Calculated properties

Calculations on RbK₂NaMg₆Sn₂O₁₂ (space group C2/m, #12) with HSE06 hybrid DFT yield a computed Eg^dir of 5.05 eV.
Calculations on MoO₂ (space group I4/m, #87) with HSE06 hybrid DFT yield a computed Eg^dir of 1.67 eV.
Calculations on Ba₂HfTaO₆ (space group P6₃/mmc, #194) with r2SCAN meta-GGA yield a net spin moment of 0.00 μ_B/atom.
With r2SCAN+rVV10, we obtain for GeSi₁₃C₁₄ (space group P3, #143) a K0 of 227 GPa.
With HSE06 hybrid DFT, we obtain for 2H-CuInO₂ a computed electronic band gap of 1.68 eV.
With r2SCAN meta-GGA, we obtain for VCo₂Zn (space group Fm3̄m, #225) a computed electronic band gap of 0.00 eV.
Calculations on CsTi₅₀ (space group I4/m, #87) with DFT (PBEsol) yield a formation enthalpy of 0.16 eV per atom.
Calculations on CaHf₇S₁₂ (space group C2/m, #12) (compare: mixture) with PBEsol against the same mixture relaxed again yield a PBEsol energy relative to the mixture of competing phases of 23 meV atom⁻¹.
Calculations on the (0001) Zr₅N₆ surface (space group R3̄m, #166) with r2SCAN meta-GGA yield a work function Φ of 5.62 eV.
Calculations on Ta (space group P4132) with r2SCAN meta-GGA yield a theoretical density of 16.16 g cm⁻³, a decomposition energy (negative if stable) of 154 meV atom⁻¹, a cohesive energy (E_coh) of 7.81 eV per atom and a density of states at the Fermi level of 0.75 per eV per atom. Experimentally, Ta (bcc, Im-3m) has a cohesive energy of 8.1 eV per atom. Experimentally, Ta (cubic, Im-3m) has a density of 16.6 g/cm³.
With r2SCAN+rVV10, we obtain for Cu2NiHfTe8 (space group P-3m1) a formation enthalpy of -0.26 eV per atom.
Calculations on Bi₂Al₄O₉ (space group Pbam, #55) with DFT (PBEsol) yield a K0 of 113 GPa. When it is measured, the bulk modulus is 122 GPa (synchrotron powder XRD in diamond anvil cell).
With r2SCAN meta-GGA, we obtain for the (112) Zn₂AlPN₄ surface (space group I4̄, #82) (remark: may be polar) a specific surface energy of 2.69 J/m².
With r2SCAN meta-GGA, we obtain for the (210) NiZnP surface (space group F4̄3m, #216) (without spin polarization) (remark: perhaps lowered by a distortion) a specific surface energy of 0.92 J/m².
Calculations on CrMnB₈ (space group P2/m, #10) with r2SCAN meta-GGA (remark: the magnetic order is undecided) yield a net spin moment of 0.08 μ_B/atom.
With HSE06 hybrid DFT, we obtain for Ba₂AgO(PO₄) (space group Pbcm, #57) a computed electronic band gap of 3.50 eV.
With an optimally tuned hybrid with spin-orbit coupling, we obtain for AgCu₂TaTe₂Se₂ (space group Cmm2, #35) a computed electronic band gap of 2.04 eV.
With r2SCAN+rVV10, we obtain for MgV₂O₆·2H₂O (space group C2/m, #12) a K0 of 57 GPa.
With r2SCAN meta-GGA, we obtain for MoSnSb (space group P4/mbm) a formation enthalpy of 0.08 eV per atom.
With r2SCAN meta-GGA, we obtain for Li₅ScS₄ (space group Pmmn, #59) a theoretical density of 1.80 g cm⁻³, a decomposition energy (negative if stable) of 86 meV atom⁻¹ and a cohesive energy (E_coh) of 4.00 eV per atom.
With r2SCAN+rVV10, we obtain for Al₃AsP₂ (space group Cmc2₁, #36) a net spin moment of 0.00 μ_B/atom.
Calculations on Ca2Mo3O8 (space group R3m) with HSE06 hybrid DFT yield a computed electronic band gap of 2.18 eV.
Calculations on Pb₈Cr₇PoO₃₂ (space group P1, #1) with r2SCAN meta-GGA yield a net spin moment of 0.00 μ_B/atom.
With HSE06 hybrid DFT, we obtain for MgZrN₂ (space group I4₁/amd, #141) a computed Eg^dir of 1.60 eV and a computed band-gap energy (incl. SOC) of 1.57 eV.
With r2SCAN meta-GGA, we obtain for BaThS3 (space group Pnma) an atomic volume of 27.6 A^3/atom.
With HSE06 hybrid DFT, we obtain for Ba₃AlTa₂NbO₁₂ (space group C2/m, #12) a theoretical density of 7.08 g cm⁻³ and a decomposition energy (negative if stable) of 94 meV atom⁻¹.
Calculations on rhombohedral Bi₂Se₃ (space group R3̄m, #166) with HSE06 hybrid DFT yield a computed Eg^dir of 0.82 eV. Experiment gives it a band gap of 0.2 eV (trigonal layered, optical measurement).
With r2SCAN meta-GGA, we obtain for the (110) TaPd₁₂ surface (space group Im3̄, #204) a specific surface energy of 1.61 J/m².
Calculations on Sr₂CaZnGaAsO₄ (space group P2₁/m, #11) with the study of doping limits (r2SCAN, against HSE06's band edges) yield an upper limit of the Fermi level under n-type doping, measured down from the CBM of 0.54 eV.
Calculations on LaAu₂Ge₂ (space group I4/mmm, #139) with r2SCAN meta-GGA yield a computed electronic band gap of 0.00 eV.
Calculations on TiSnB2O3N2 (space group P312) with r2SCAN meta-GGA yield a formation enthalpy of -2.02 eV per atom.
With the study of a defect (r2SCAN, against HSE06's band edges), we obtain for a nitrogen-on-oxygen substitution (N_O) in Be₂GeO₄ (space group P1̄, #2) a defect formation energy E_f (EF at midgap, most favorable chemical potentials) of 2.58 eV.